First-principles data

Within GW (G0W0@r2SCAN), wurtzite CdTe (start: r²SCAN) is found to have a computed band gap of 1.85 eV. Experiment gives CdTe (P63mc) a band gap of 1.47 eV (film, UV-Vis absorption). Within r2SCAN, Ti$_2$Zn$_2$In (No. 65) is found to have a shear modulus of 69 GPa and a Young's modulus of 168 GPa. Cu$_5$Al (No. 12) was studied in r2SCAN, where its net magnetic moment equals 0.00 μB per atom. Within B3LYP, Zn$_{16}$Ga$_7$BO$_{16}$N$_8$ (No. 6) is found to have a volume of 11.8 Å³ per atom.